First-principles data

We ran PET-OMat-S (machine-learned potential) on tetragonal Sc8AlInN10 (P4/m) (under +1.5% shear between [110] and [001]) and found that its E(ε) − E(0) is 1.205 meV/atom and its tangential stress is 2.262 GPa.

When trigonal LaBiSc2O6 (P-3m1) is calculated with MACE-MPA-0 (machine-learned potential), the lowest q = 0 optical phonon frequency ν_opt (minus sign if imaginary) is 37.77 cm⁻¹.

When monoclinic Ti2Nb3MoN6 (Cm) is calculated with r²SCAN (remark: doubtful: it includes the strain energy of another functional's geometry), the formation enthalpy is -1.2 eV/atom.

We ran PET-MAD-S 1.6+D3(BJ) (machine-learned potential) on rhombohedral LiGaSTe (R3m) and found that its lowest q = 0 optical phonon frequency ν_opt (minus sign if imaginary) is 83.24 cm⁻¹.

When Ti2CuAl (Pmmm) is calculated with MACE-MPA-0 (machine-learned potential), the G_VRH is 48.46 GPa, the isotropic Young's modulus in the Voigt–Reuss–Hill (VRH) scheme is 127.6 GPa, the polycrystalline Poisson's ratio ν (Hill average) is 0.316, the longitudinal acoustic velocity (polycrystalline average) is 5.961 km/s, the aggregate shear-wave velocity V_S is 3.091 km/s and the Debye temperature Θ_D from the average sound velocity is 415.4 K.

When B2 cobalt monoaluminide is calculated with PBEsol, the average volume per atom is 11 Å³/atom.

We ran SCAN on Cs2PdF6 (Fm-3m) (+1% uniaxial strain along [111]) (remark: doubtful) and found that its hole effective mass (harmonic mean over directions) is 5.263 m_0.

When an atomically thin sheet of vanadium(IV) sulfide is calculated with PBE, the CBM depth below vacuum is 6.0 eV.

When cubic CsNbS3 (Pm-3m) is calculated with PBEsol, the formation enthalpy is -1.0 eV/atom.

We ran PBE+SOC on orthorhombic Hf4ZrC2N3 (Imm2) and found that its N(E) within ~0.2 eV of E_F is 0.267 states/eV per atom.

We ran r²SCAN+rVV10 on trigonal Ga3AlN4 (P3m1) (+1% (10-10) biaxial strain) and found that its electron effective mass m* is 0.21 m_0.

We ran PBEsol+D3(BJ) on orthorhombic GeSiAs2Cl2 (Pmm2) (remark: doubtful) and found that its N(E) within ~0.2 eV of E_F is 0.402 states/eV per atom.

We ran PBE on ZrSnPtSe6 (R3) and found that its electron effective mass m* is 1.25 m_0.

We ran PBE on Rb2Sn2O5 (P4/mmm) (-2.4% uniaxial strain along [100]) and found that its c is 9.366 angstrom, its mass per unit volume is 5.376 g/cm^3, its mean nearest-neighbor separation is 2.232 angstrom, its shortest Sn–neighbor distance in the first coordination shell is 2.031 angstrom, its distance from Sn to its farthest first-shell neighbor is 2.073 angstrom and its avg. transverse strain ε_T is 1.020 %.

We ran PBE+D3(BJ) on In2PAs (R3m) (+2.4% biaxial strain in the (0001) plane, other dimensions held) and found that its E(ε) − E(0) is 13.11 meV/atom and its average in-plane normal stress (+ tensile, − compressive) is 3.034 GPa.

When zircon-type LuPO4 (I41/amd) is calculated with MACE-MPA-0 (machine-learned potential), the formation enthalpy is -3.2 eV/atom. In experiments on it, the formation enthalpy is -1956 kJ/mol, or -3.378 eV/atom (powder, 298.15 K, oxide-melt solution calorimetry).